formula  symmetry  case  lab value  theory  result
Ge₂Si  Imm2  -  -  r2SCAN  cell length a 3.951 Å; b 11.85 Å; lattice parameter c 5.587 Å; mass density 4.402 g/cc; mean NN distance 2.408 Å
anti-ThCr2Si2-type Er₂BiO₂  -  under 8 GPa  Er2BiO2 (I4/mmm) at ambient pressure: a = 3.845 Å (powder)  PBEsol  cell length a 3.714 Å; lattice parameter c 12.83 Å; mass density 10.80 g/cc; mean NN distance 2.401 Å; shortest O–neighbor distance in the first coordination shell 2.160 Å; longest center-to-vertex distance in the O coordination polyhedron 2.160 Å
Mn6ZnSn6  P6/mmm  -  -  PBE  cell length a 5.452 Å; lattice parameter c 9.038 Å
CsMn₄O₈  I4/m  -  -  PBE+U  cell length a 10.07 Å; lattice parameter c 3.065 Å
SnCO4  C2  at 7.5 GPa  -  PBEsol  cell length a 6.272 Å; b 5.272 Å; lattice parameter c 7.187 Å; mass density 5.455 g/cc; mean NN distance 1.596 Å
Hf₂ZrSe₄Te₂  P3m1  -  -  r2SCAN+D3(BJ)  cell length a 3.815 Å; lattice parameter c 19.20 Å; mass density 6.991 g/cc; mean NN distance 2.742 Å
Al₄As₃Sb  Cm  -  -  PBE  cell length a 13.73 Å; b 4.144 Å; lattice parameter c 7.173 Å; mass density 3.756 g/cc; mean NN distance 2.504 Å; conventional unit cell angle β 100.1 degrees
SbSBr  Pnma  +1% isotropic strain within the (010) plane  SbSBr (Pnma): a = 8.178, b = 3.934, c = 9.7 Å (diffraction, on the paper's own axes); unstrained SbSBr (Pnma): density 4.94 g/cm³ (298 K, X-ray)  PBE+D3(BJ)  cell length a 8.262 Å; b 3.914 Å; lattice parameter c 9.822 Å; mass density 4.888 g/cc; mean NN distance 2.656 Å; shortest Sb–neighbor distance in the first coordination shell 2.514 Å
NaVS2  R3m  -  a = 3.346, c = 21.02 Å (diffraction)  PBE  cell length a 3.570 Å; lattice parameter c 20.02 Å; mass density 3.112 g/cc; mean NN distance 2.556 Å; minimum V–neighbor distance d_min 2.459 Å
Bi₂O₃  Fdd2  +2% isotropic strain within the (010) plane  unstrained Bi2O3 (α (bismite), P21/c): density 9.371 g/cm³ (298 K, X-ray density)  PBEsol  cell length a 11.08 Å; b 16.71 Å; lattice parameter c 3.624 Å; mass density 9.224 g/cc; mean NN distance 2.203 Å; shortest O–neighbor distance in the first coordination shell 2.199 Å
HoMnGe  Pnma  -  a = 7.006, b = 4.091, c = 8.104 Å (diffraction, on the paper's own axes)  PBE  cell length a 7.001 Å; b 4.129 Å; lattice parameter c 7.920 Å
W3MoSe6Te2  Pm  -2.4% biaxial strain in the (001) plane  -  PBE+D3(BJ)  cell length a 5.627 Å; b 3.253 Å; lattice parameter c 13.25 Å; mass density 9.422 g/cc; mean NN distance 2.552 Å; shortest Se–neighbor distance in the first coordination shell 2.518 Å
Cr₈PdGe₂Sb₄  I4̄2m  -  -  PBE  cell length a 9.815 Å; lattice parameter c 4.895 Å
InGa₃O₆  R3  -1.2% isotropic strain within the (0001) plane  -  PBEsol  cell length a 5.074 Å; lattice parameter c 13.84 Å; mass density 6.781 g/cc; mean NN distance 1.945 Å; shortest Ga–neighbor distance in the first coordination shell 1.918 Å; longest center-to-vertex distance in the Ga coordination polyhedron 2.098 Å
B2 VRu  Pm3̄m  -  a = 2.99 Å (diffraction)  LDA  cell length a 2.948 Å; mass density 9.856 g/cc; mean NN distance 2.553 Å
TmNiSn4  Cmmm  -  -  PBE  cell length a 4.398 Å; b 28.42 Å; lattice parameter c 4.477 Å